Simulation summary

1. NbCd₂LuO₆ (space group R3̄): HSE calculated minimum direct band gap 4.40 eV, ρ 7.41 g/cm^3
2. MnBa₂S₃ (space group C222₁): r²SCAN maximum altermagnetic splitting ΔE_max 0.15 eV, average altermagnetic (AM) splitting of opposite-spin bands 0.036 eV, energy by which the lowest altermagnetic ordering is favored over its best non-AM competitor 1.1 meV per magnetic atom
3. Al₅Au₂CuLa₂ (space group Ibam): r²SCAN net spin moment 0.00 μB/atom
4. MnMg₂LiO₄ (space group Cmce): GGA-PBE maximum local moment m_max 3.21 Bohr magnetons, saturation magnetization 0.00 T, magnetic energy difference ΔE = E_other − E_FM (lowest-energy other order) 0.0 meV per magnetic atom
5. Ga₂ZnGeN₄ (space group I4̄): DD-r²SCANH with spin-orbit coupling calculated E_g 3.35 eV [experiment: Ga2ZnGeN4 (alloy, P63mc): band gap 3.02 eV]
6. double perovskite WMnBa₂O₆ (space group Fm3̄m): HSE maximum local moment m_max 4.25 Bohr magnetons, saturation magnetization 0.00 T [experiment: ordered moment 4.5 μB (cubic double perovskite, for Mn, 2 K, neutron powder diffraction)]
7. Ca4NiPt4Ag (space group Pmmm), no spin: r²SCAN E_f -0.78 eV/atom
8. WZrSi (space group Pnma): GGA-PBE net spin moment 0.00 μB/atom
9. PtFeRbF₆ (space group F4̄3m): r²SCAN linear response magnon band width W_mag (linear-response method) 252 meV, Curie-Weiss temperature from linear response -431 K, spin wave stiffness coefficient calculated by the linear-response method 890 meV Å², Curie temperature T_C in the mean-field approximation (linear-response method) 764 K
10. Au₄BrCl₃ (space group Pmm2), compare: mixture: LDA DFT-LDA atomic volume 23.89 Å³ per atom, E_f (LDA) -0.192 eV/atom
11. KBa2LaS4 (space group Cmmm), start: HSE06: G0W0@HSE06 lowest direct HSE06+G0W0 bandgap 4.14 eV, minimum direct gap minus fundamental gap (G0W0 on HSE06) 0.00 eV
12. Fe₂CuNaS₄ (space group Pc): r²SCAN ρ 3.37 g/cm^3, cohesion energy 3.95 eV/atom
13. Nb4Fe3 (space group P6/mmm): r²SCAN E_f -0.01 eV/atom
14. HgBaO₂ (space group R3̄m): HSE E_f -1.66 eV/atom
15. Ho3WN4 (space group Fm-3m), no spin: r²SCAN ρ 11.75 g/cm^3, DOS at E_F 0.249 per eV per atom
16. Ni2TaSn (space group Fm-3m): r²SCAN ρ 11.99 g/cm^3, cohesion energy 5.30 eV/atom, DOS at E_F 0.42 per eV per atom
17. MoB₂O₆ (space group P2): r²SCAN net spin moment 0.00 μB/atom
18. Ti₃Fe₄NiO₁₂ (space group P1), transition: Curie: r²SCAN+U fit to orders mean-field Curie temperature from energy mapping 211 K, θ_CW (fit to energies of magnetic configurations) 25 K
19. IrCoEuAs₂ (space group I4̄m2): r²SCAN net spin moment 0.00 μB/atom
20. NaFeO2 (space group P41212): GGA-PBE calculated minimum direct band gap 1.56 eV
21. GaMnRh₂ (space group Fm3̄m): r²SCAN absolute value of the spin polarization at E_F 0.0 %
22. MoMnO₄ (space group F4̄3m): r²SCAN+U maximum local moment m_max 4.01 Bohr magnetons, saturation magnetization 0.00 T, magnetic energy difference ΔE = E_other − E_FM (lowest-energy other order) -9.2 meV per magnetic atom
23. Ni₂YCeP₂ (space group P3̄m1): r²SCAN E_f -1.31 eV/atom
24. MgBF₅ (space group Cmc2₁): r²SCAN+U ρ 2.25 g/cm^3